Simulation summary

CaCr4C4 (I4/m), (100) surface by DFT-r2SCAN → work function Φ 2.6 eV
O8Sr3V2 (R-3m) by DFT-HSE06 → calculated minimum direct band gap 5.48 eV [lab value: optical gap 3.85 eV (rhombohedral, fundamental absorption boundary, optical absorption)]
Ti3Pd (Pm-3n) by OFR2 → atomic volume 16 Å^3/atom
Al2O3 (Cmc2_1) by diffusion Monte Carlo on cohesion (with LDA's fixed nodes, against r²SCAN) → DMC correction to the cohesive energy 0.00 eV atom⁻¹
Al2Co3Fe (P-3m1) by DFT-r2SCAN → shear modulus μ 118 GPa, Young's modulus E 294 GPa
Ir4Mn (I4/m) by r²SCAN+DMFT at 600 K with a fixed double counting → DMFT magnetic-ion character of the band-edge states (lesser of the two edge values, 0 if there is no gap or a broad band defines it) 0.00 %
Be17Ca12O29 (F-43m) by DFT-r2SCAN → K0 113 GPa
MnSiTm (Pnma) by DFT-r2SCAN → shear modulus μ 62 GPa, Young's modulus E 151 GPa
MgZrO3 (R3c) by DFT-HSE06 → calculated minimum direct band gap 6.46 eV
Fe11MoY (Imm2) by r²SCAN+DMFT at 600 K with a fixed double counting, paramagnetic → charge gap of the paramagnetic DMFT solution 0.0 eV, largest DMFT instantaneous on-site magnetic moment (z component) 2.35 μB, largest long-lived local moment of the paramagnet along a single axis from dynamical mean-field theory 1.66 μB
In5La (Immm) by DFT-r2SCAN → ρ 7.38 g cm⁻³, formation energy with respect to competing phases 18 meV per atom, cohesive energy (E_coh) 3.04 eV atom⁻¹, N(EF) 0.44 per eV per atom
LaNiSb (P63/mmc) by DFT-r2SCAN → K0 88 GPa
HgLaRh (Cmcm) by DFT-r2SCAN → E_form -0.7 eV atom⁻¹
H6LiRb2Ru (P-3m1) by DFT-HSE06 → calculated bandgap 2.4 eV
Ni3P (Pm-3m) by DFT-r2SCAN → K0 205 GPa [lab value: Ni3P (I-4): bulk modulus 195 GPa (295 K, synchrotron XRD in a diamond anvil cell with neon)]
AgF3Li2 (P-3m1) by r²SCAN+rVV10 → ρ 5.07 g cm⁻³, formation energy with respect to competing phases 22 meV per atom, cohesive energy (E_coh) 4.01 eV atom⁻¹
AgAlTe2 (I-42d) by HSE06+D3 → calculated bandgap 2.3 eV [lab value: band gap 2.35 eV (chalcopyrite)]
ZnTi5N6 (C2/m) by DFT-r2SCAN → ρ 5.64 g cm⁻³, formation energy with respect to competing phases 56 meV per atom, cohesive energy (E_coh) 6.08 eV atom⁻¹, N(EF) 0.36 per eV per atom
Ba8Bi4O17(11-1) surface (Cm) by DFT-r2SCAN (remark: perhaps lowered by a distortion) → surface energy 0.7 J m⁻²
magnetoplumbite-type Fe12O19Sr by r²SCANh → calculated minimum direct band gap 2.55 eV, ρ 5.16 g cm⁻³, formation energy with respect to competing phases 1 meV per atom [lab value: smallest direct gap 1.7 eV, density 5.11 g/cm³ (magnetoplumbite (M-type), 298 K, theoretical density from cell dimensions)]
Sc2GeTe4 (C2/m) by AFQMC on cohesion (with the RPA's size correction) → atomisation energy per atom calculated with AFQMC 3.991 eV atom⁻¹, relative correlation contribution to the cohesive energy 47 %
MnNdSi (P4/nmm) by DFT-r2SCAN (remark: 4f moments left out) → maximum on-site magnetic moment 3.58 μB, saturation magnetic polarisation Js 0.00 T, absolute DOS spin polarization at EF 0.00 %, FM stabilisation energy against the most favourable competing order -115 meV per magnetic atom [lab value: MnNdSi (Pmmn): ordered moment 2.97 μB (for Mn, 2 K, neutron powder diffraction)]
pyrochlore O7V2Y2 by PBEsol+DMFT at 600 K, paramagnetic → largest DMFT instantaneous on-site magnetic moment (z component) 1.52 μB, largest long-lived local moment of the paramagnet along a single axis from dynamical mean-field theory 0.99 μB, calculated energy gap of the paramagnetic state from dynamical mean-field theory 0.5 eV
H5As3O10 (P-1) by r²SCAN+rVV10 → magnetic moment per atom 0.0 μ_B/atom
CdCr2S4 thiospinel, double counting: fixed, bands: pbesol, kelvin: 600 by PBEsol+DMFT at 600 K with a fixed double counting → DMFT magnetic-ion character of the band-edge states (lesser of the two edge values, 0 if there is no gap or a broad band defines it) 53 %, mean persistent Cr moment (DMFT) 3.15 μB
Pd7Se4 (P2_12_12) by DFT-r2SCAN → ρ 9.12 g cm⁻³, formation energy with respect to competing phases -6 meV per atom, cohesive energy (E_coh) 3.83 eV atom⁻¹, N(EF) 0.44 per eV per atom [lab value: density 9.39 g/cm³ (annealed at 405 C)]
stannite-type Cu2SiTe4Zn by HSE06, with r²SCAN's spin-orbit correction → calculated band gap Eg in the photovoltaic cell 0.87 eV [lab value: band gap 1.47 eV (stannite, 300 K, direct)]
NiSi2Th2 (C2/m) by DFT-r2SCAN → magnetic moment per atom 0.0 μ_B/atom
Ce2Ru2Sn (Cmmm) by DFT-r2SCAN → calculated bandgap 0.0 eV
Ni2Sc3Zn3(021) surface (Cmcm), treated as non-magnetic by DFT-r2SCAN → work function Φ 3.6 eV
Bi4Ti5 (I4/m) by derived from the RPA on formation and cohesion (on r²SCAN's orbitals) → E_form(RPA) of the compound, normalized to one Bi atom -0.43 eV
B6Fe20Mg3 (Fm-3m) by DFT-r2SCAN → atomic volume 11 Å^3/atom